Simulation summary

According to PBEsol+DMFT, Hf₂Ir₂CoNiAl₂ (space group #115) has a calculated band gap of 0.00 eV.
According to PBEsol, Pt₅ZnAl₂ (space group #65) has a DOS within ~0.4 eV of E_F of 0.207 states/eV per atom.
According to HSE06, Zn at the Ni position (Zn_Ni) in CoNi₂Sn₄ (space group #166) (1 out of 8) has a DOS within ~0.4 eV of E_F of 0.359 states/eV per atom.
According to PET-OMat-S (machine-learned potential), SrRuFeO₆ (space group #149) has a polycrystalline shear modulus in the Voigt-Reuss-Hill approximation of 34.59 GPa, a Hill-averaged Young's modulus of 91.74 GPa, an elastic stiffness constant C11 of 171.2 GPa, an elastic stiffness constant C12 of 93.81 GPa, an elastic stiffness constant C13 of 52.95 GPa and an elastic stiffness constant C33 of 99.38 GPa.
At the HSE12 level, Hg2Zn4SSe5 (space group Cm) shows a calculated band gap of 1.67 eV.
According to PBEsol, the (112̄0) surface plane of MgZnSSe (space group #160) (film thickness 6.0 Å) has a VBM depth below vacuum of 5.90 eV.
At the r²SCAN level, a neutral Cu vacancy (site 1 of 3) in Sr2Cu4Ga3Sn (space group P-4m2) (30-atom cell, from the pure elements) shows a formation energy E_f of 0.62 eV.
At the PET-OMat-S+D3(BJ) (machine-learned potential) level, ZrMoN₂ (space group #157) shows a formation energy per atom of -1.14 eV per atom.
According to r2SCAN+SOC, Sr₂ZnPBi (space group #11) (remark: doubtful: it includes the strain energy of another functional's geometry) has a formation energy per atom of -0.98 eV per atom.
According to r²SCAN, N substituting for O (site 1 of 3) in SrRuP2O8 (space group C2/m) (3.12% N) has a calculated maximum gap around the Fermi energy of 0.498 eV and a calculated occupied-unoccupied gap of 0.498 eV.
According to LDA, the (100) surface plane of CaPdNiP₂ (space group #119) (film thickness 8.0 Å) has a calculated band gap of 0.00 eV.
According to HSE06, the (010) surface plane of ZnWO₄ (space group #14) (film thickness 11.7 Å) (remark: doubtful: the cells may differ in a second way, such as a distortion that only some of them made, so their differences needn't come from the stated change) has a calculated band gap of 3.95 eV.
According to PBEsol, the (101̄0) surface plane of YRu₂ (space group #194) (film thickness 4.5 Å) has a work function of 3.17 eV.
According to r²SCAN, the (110) surface plane of ScHf₄Zn₅ (space group #123) (film thickness 6.9 Å) has a work function of 4.24 eV.
At the PBEsol level, CdZn₃Se₂Te₂ (space group #160) shows a lowest optical phonon frequency at Γ (imaginary shown as negative) of 30.57 cm^-1.
According to PET-OMat-S (machine-learned potential), Au at the Ni position (Au_Ni) in YRh₂NiSi₂ (space group #74) (1 out of 6) has a substitutional energy of 1.16 eV.
According to r²SCAN, Ba₂AlGa₃Se₈ (space group #6) has a formation energy per atom of -1.35 eV per atom.
At the PBEsol level, the (311) surface of Li2O (space group Fm-3m) (13.8 Å film) shows an electron affinity (EA) of 1.45 eV.
At the EV93 level, the (112̄0) surface plane of CsYMnBr₆ (space group #149) (film thickness 10.5 Å) shows a largest local spin magnetic moment μ_spin of 4.471 Bohr magnetons.
At the PET-OMat-S (machine-learned potential) level, Ag12InAu3 (space group Im-3m) shows a transverse elastic wave velocity in the polycrystal of 1.378 km s⁻¹ and a Debye temperature from elastic constants of 176.7 K.
At the SG4 level, Al at the Ge position (Al_Ge) in ScAgGe (space group #187) (1 out of 12) shows a DOS within ~0.4 eV of E_F of 0.335 states/eV per atom.
According to LDA, a 2D form of ZrSn₂S₂Se₄ (space group #12) (2 ML) has a VBM depth below vacuum of 6.08 eV.
In the lab, bulk PbSe0.5Te0.5 (alloy, Fm-3m) shows a band gap of 0.3 eV (300 K, optical gap). At the HSE06 level, the (112̄0) surface plane of Pb₂SeTe (space group #160) (film thickness 6.5 Å) shows a calculated smallest direct gap of 1.586 eV.
According to PBEsol, the (11-20) surface of K2AgAuTe2 (space group P-6m2) (7.0 Å film) has a specific surface energy of 0.34 J/m².
According to r²SCAN, the (112̄0) surface plane of Sc₃HfSn₂C₂ (space group #156) (film thickness 5.0 Å) has a DOS within ~0.2 eV of E_F of 0.478 states/eV per atom.
At the LDA level, a neutral vacancy on the Ba sublattice (V_Ba) (next to 3 S and 3 Se) in Ba₄SSe₃ (space group #166) (relative to the pure elements, supercell of 32 atoms) (remark: doubtful: it includes the strain energy of another functional's geometry) shows a formation energy E_f of 7.57 eV.
At the HSE06 level, Co at the Sn position (Co_Sn) in orthorhombic Cd₂SnO₄ (1 out of 4) shows a unit-cell parameter a of 5.532 angstrom, a lattice parameter b of 9.884 angstrom, a cell length c of 3.147 angstrom, a mean distance between the dopant and its 6 nearest neighbours of 1.918 angstrom and a change in cell volume per atom of -2.958 %.
According to r²SCAN, Y4N2STe2 (space group C2/m) has a hole effective mass (harmonic mean over directions) of 0.385 m_e and a median of the optical transition energies of 5.204 eV.
According to SCAN+rVV10, neutral H at an interstitial site (Hᵢ) in CsSnGaF₆ (space group #1) (27 atoms/cell) has a calculated maximum gap around the Fermi energy of 2.018 eV and a calculated occupied-unoccupied gap of 1.261 eV.
According to PBEsol, Hf₆Co₄Si₃Ge₃ (space group #38) has a formation energy per atom of -0.81 eV per atom.
According to HSE06, a 2D form of Hf₂Zr₃S₇Se₃ has a calculated maximum gap around the Fermi energy of 1.587 eV and a calculated occupied-unoccupied gap of 1.587 eV.
According to HSE06, Cd₃ZnS₄ (space group #156) has a calculated maximum gap around the Fermi energy of 2.268 eV and a calculated occupied-unoccupied gap of 2.268 eV.